VCd20Li3Se24 (R3)
functional: r²SCAN+rVV10
net moment: 0.00 μB per atom

Al2NaKTe2S2 (P-1)
functional: r²SCAN+rVV10
bulk modulus: 22 GPa

Pt6Ni10SiTe31 (P3m1)
functional: r²SCAN
bulk modulus: 42 GPa

vanadium disilicide (Cmcm)
functional: r²SCAN
shear modulus: 111 GPa
Young's modulus: 270 GPa
observed: VSi2 (P6222): shear modulus = 142 GPa, Young's modulus = 331 GPa

Mg9Co3Ga4O9 (P4/mmm), (001) surface
functional: r²SCAN
remark: on the Ga side of (001), next to Ga
energy of H2's fragments side by side in r2SCAN: -0.78 eV

Mg5Ca3F16 (P2/c), point defect V_F
functional: the study of a defect (r²SCAN+rVV10, against HSE06's band edges)
defect's formation energy in mid-gap, under the growth that favours it: -1.53 eV

alumina (P-31m)
functional: r²SCAN
volume: 10.5 Å³ per atom
observed: Al2O3 (R-3c): volume = 8.49 Å³/atom (298 K, diffraction)

GaLaC6 (P6/mmm), (0001)-oriented surface
functional: r²SCAN+D4
work function: 3.60 eV